CrOCl (space group Pmmn)
functional: hybrid DFT (HSE06)
calculated lowest direct bandgap: 3.52 eV
experimental value: band gap = 2.8 eV

Rb2Be2O3 (space group Cmce)
functional: r²SCAN+rVV10
shear modulus G: 21 GPa
Young's modulus: 56 GPa

Li2IrSn (space group F-43m)
functional: DFT-PBE
E_form: -0.4 eV per atom

URh3B2 (space group P6/mmm)
functional: DFT (r2SCAN)
atomic volume: 13 A^3/atom

NaLiThTeO6 (space group P42/m)
functional: DFT (r2SCAN)
atomic volume: 13 A^3/atom

V4Zn2O (space group P4/mmm)
functional: DFT (r2SCAN)
atomic volume: 13 A^3/atom

CuVCl3 (space group P63/m)
functional: r²SCAN+rVV10
net magnetization: 0.0 μB/atom

Fe2CoH (space group Immm)
functional: DFT (r2SCAN)
net magnetization: 1.8 μB/atom

Li4ZrNbN4 (space group P2/m)
functional: DFT (r2SCAN)
E_form: -1.1 eV per atom

bismuth telluroiodide (space group P3m1)
functional: vdW-DF3-opt2
net magnetization: 0.0 μB/atom

Tl2Co3O8 (space group R-3m)
functional: DFT (r2SCAN)
atomic volume: 11 A^3/atom

Ca2NiN2 (space group I4/mmm)
functional: r²SCAN+rVV10
density ρ: 3.66 g/cm3
atomisation energy per atom: 4.68 eV per atom

KInBr2 (space group P21/m)
functional: r²SCAN+rVV10
density ρ: 3.92 g/cm3
decomposition energy (negative if stable): 21 meV/atom
atomisation energy per atom: 2.97 eV per atom

d-type potassium copper fluoride
functional: DFT (r2SCAN)
calculated lowest direct bandgap: 1.35 eV

Ga2Ti5N3 (space group R-3m)
functional: DFT (r2SCAN)
density ρ: 5.72 g/cm3
decomposition energy (negative if stable): 13 meV/atom
atomisation energy per atom: 5.79 eV per atom
DOS(EF): 0.56 per eV per atom

sodium molybdate (space group I-42d)
functional: DFT (r2SCAN)
shear modulus G: 6.8 GPa
Young's modulus: 19 GPa

NbMoI8 (space group Cc)
functional: r²SCAN+rVV10
remark: the magnetic order is undecided
net magnetization: 0.0 μB/atom

BiAsI3Br3 (space group P-1)
functional: r²SCAN+D4
E_form: -0.5 eV per atom

Y2Ni3Rh (space group R-3m)
functional: DFT (r2SCAN)
E_form: -0.5 eV per atom

Rb2HgSe2 (space group Ibam)
functional: DFT (r2SCAN)
atomic volume: 36 A^3/atom

FeWO4 (space group P2/c)
functional: DFT-PBE
density ρ: 6.71 g/cm3
decomposition energy (negative if stable): 82 meV/atom
atomisation energy per atom: 6.03 eV per atom
DOS(EF): 0.56 per eV per atom
experimental value: density = 7.391 g/cm³ (monoclinic)

NaLaSe2 (space group R-3m)
functional: DFT (r2SCAN)
density ρ: 4.66 g/cm3
decomposition energy (negative if stable): -61 meV/atom

LiMnCrF6 (space group P312)
functional: DFT (r2SCAN)
density ρ: 3.80 g/cm3
decomposition energy (negative if stable): -22 meV/atom
atomisation energy per atom: 4.59 eV per atom
experimental value: LiMnCrF6 (trigonal, P321): density = 3.64 g/cm³ (pycnometry)

distrontium germanide (space group Fm-3m)
functional: DFT-PBE
atomic volume: 38 A^3/atom
experimental value: Sr2Ge (Pnma): volume = 33.67 Å³/atom (diffraction)

Rh2VSn (space group I4/mmm)
functional: DFT (r2SCAN)
incompressibility: 192 GPa

BiCrO3 (space group Pnma)
functional: r²SCAN+U
density ρ: 8.80 g/cm3
decomposition energy (negative if stable): 19 meV/atom
experimental value: BiCrO3 (perovskite, C2/c): density = 8.715 g/cm³ (from unit-cell volume)

LiAgCu2O4 (space group C2/m)
functional: r²SCAN+rVV10
shear modulus G: 31.8 GPa
Young's modulus: 85 GPa

AcNiO3 (space group Pm-3m)
functional: PBEsol+Gutzwiller
ratio of the Gutzwiller effective mass to the band mass: 1.22
Sommerfeld coefficient γ per formula unit in the Gutzwiller approximation: 3.9 mJ/(mol K²)
Gutzwiller rms local moment √⟨m_z²⟩ at the most magnetic site: 1.21 μ_B

CuAlO(PO4) (space group C2/m)
functional: DFT (r2SCAN)
atomic volume: 11 A^3/atom

NaCo2O4 (space group P-1)
functional: r²SCAN+U
calculated lowest direct bandgap: 1.60 eV

SrCrF6 (space group C2/m)
functional: r²SCAN+U
remark: the magnetic order is undecided
maximum local moment m_max: 1.62 μ_B
spontaneous magnetization: 0.23 T
min(E_non-FM) − EFM: 1 meV per magnetic atom

LaNb3O6 (space group P-62m)
functional: DFT (r2SCAN)
E_form: -3.0 eV per atom